Calculated properties

| Crystal | Space group | Case | expt. | Functional | Remark | Result |
|---|---|---|---|---|---|---|
| ordered Hf<sub>0.5</sub>Zr<sub>0.5</sub>O<sub>2</sub> | Pc | (001)-plane biaxial strain: -1.5% | - | HSE06@PBE | - | theoretical band gap 6.03 eV |
| BN | Fmm2 | - | BN (F-43m): volume = 5.91 Å³/atom (diffraction) | rev-vdW-DF2 | - | volume 8.9 Å³/atom |
| Nb<sub>6</sub>AsP<sub>5</sub> | Imm2 | +2.4% [010] uniaxial strain | - | DFT (PBEsol) | - | density of states within about 0.4 eV of the Fermi level 0.263 states/eV per atom; energy relative to the unstrained cell 6.571 meV/atom; uniaxial stress, positive in tension 5.678 GPa |
| KPd2As2 | P4/mmm | - | - | DFT (PBE) | - | formation energy -0.40 eV/atom |
| ZnSnCSe | I2<sub>1</sub>2<sub>1</sub>2<sub>1</sub> | -0.75% [010] uniaxial strain | - | PBE+D3 | - | volume 19.7 Å³/atom |
| RuRhAl2 | P4/mmm | - | - | MACE-MPA-0 (machine-learned potential) | - | lowest optical phonon at the zone centre (negative if imaginary) 137.2 cm⁻¹ |
| titanium orthosilicate | F-43m | - | - | PBEsol+U | doubtful | hole mass (harmonic mean over directions) 1.661 m_e |
| ordered Si<sub>0.5</sub>Ge<sub>0.5</sub> | P-3m1 | (11-20)-plane biaxial strain: +0.8% | - | DFT (PBE) | - | lattice constant a 3.972 Å; lattice constant c 6.580 Å; density 3.743 g/cm³; mean distance to the nearest neighbour 2.432 Å; shortest distance from Si to its first shell of neighbours 2.408 Å; longest distance from Si to its first shell of neighbours 2.457 Å |
| Ba4MnRe2O12 | R-3m | - | - | PBE+U | - | largest spin moment on one atom 4.570 μB |
| ZrVSiGe | Pmm2 | +2.4% biaxial strain in the (001) plane | - | rSCAN | - | density of states within about 0.2 eV of the Fermi level 0.790 states/eV per atom |
| Ga<sub>4</sub>N<sub>3</sub>Sb | P3m1 | pressure: 2 GPa | - | DFT (PBEsol) | - | density of states within about 0.2 eV of the Fermi level 0.160 states/eV per atom |
| InGa3O6 | Cm | at 3 GPa | - | DFT (PBEsol) | doubtful | hole mass (harmonic mean over directions) 0.831 m_e |
| BaSrFeH<sub>6</sub> | F-43m | - | - | HSE06 hybrid DFT | - | theoretical smallest direct gap 3.249 eV |
| ordered BaZr<sub>0.5</sub>Ti<sub>0.5</sub>O<sub>3</sub> | P4/mmm | - | - | rigid-ion Morse (force field) | - | volume 13.9 Å³/atom |
| EuAuHg2In3 | Pmmn | - | - | PBE+U | - | volume 26.0 Å³/atom |
| barium monoferrite (BaFe<sub>2</sub>S<sub>4</sub>) | - | (001)-plane biaxial strain: +2.4% | - | AM05 | - | hole mass (harmonic mean over directions) 2.105 m_e; largest spin moment on one atom 2.710 μB |
| RuNbO4 | Cmmm | - | - | LAK | - | net magnetic moment 0.18 μB/atom |
| SrBeS<sub>4</sub> | P2<sub>1</sub>/c | - | - | PET-MAD-S 1.6 (machine-learned potential) | doubtful: it relaxed to a cell whose proportions differ from the given one's by over 8% | formation energy -0.97 eV/atom |
| Cd4TeSe2S | P-42m | - | - | r2SCAN meta-GGA | - | elastic constant C33 62.66 GPa; elastic constant C44 21.71 GPa; Poisson's ratio (Hill average) 0.366; longitudinal speed of sound in a polycrystal 3.612 km/s; transverse speed of sound in a polycrystal 1.662 km/s; elastic Debye temperature 180.4 K |
| LaMnO3 | R-3c | spins alternating (0001) planes | LaMnO3 (orthorhombic, Pnma): ordered moment = 3.7 μB (for Mn, 4.2 K) | DFT (PBE) | - | density of states within about 0.2 eV of the Fermi level 0.240 states/eV per atom; spin polarisation near the Fermi level 82.54 %; largest spin moment on one atom 3.911 μB |
| ordered Mg<sub>0.5</sub>Cd<sub>0.5</sub>Cl<sub>2</sub> | - | freestanding sheet, uniaxial strain of +1% in the sheet plane, transverse to the shortest primitive vector | - | PBE+SOC | - | theoretical band gap 4.33 eV |
| Au<sub>3</sub>AsS<sub>3</sub> | R3c | - | - | SevenNet-0 (machine-learned potential) | without LO-TO splitting | highest zone-center phonon frequency 312 cm-1 |
| K<sub>2</sub>GeAs<sub>2</sub> | Ibam | ε<sub>biax</sub> = +3% in the (001) plane, all other strains zero | - | DFT (PBEsol) | - | hole mass (harmonic mean over directions) 0.997 m_e; energy relative to the unstrained cell 6.882 meV/atom; mean in-plane stress, positive in tension 1.279 GPa |
| gahnite (zinc aluminate) | - | (001)-plane biaxial strain: +1.2% | - | DFT (PBEsol) | doubtful | hole mass (harmonic mean over directions) 0.874 m_e |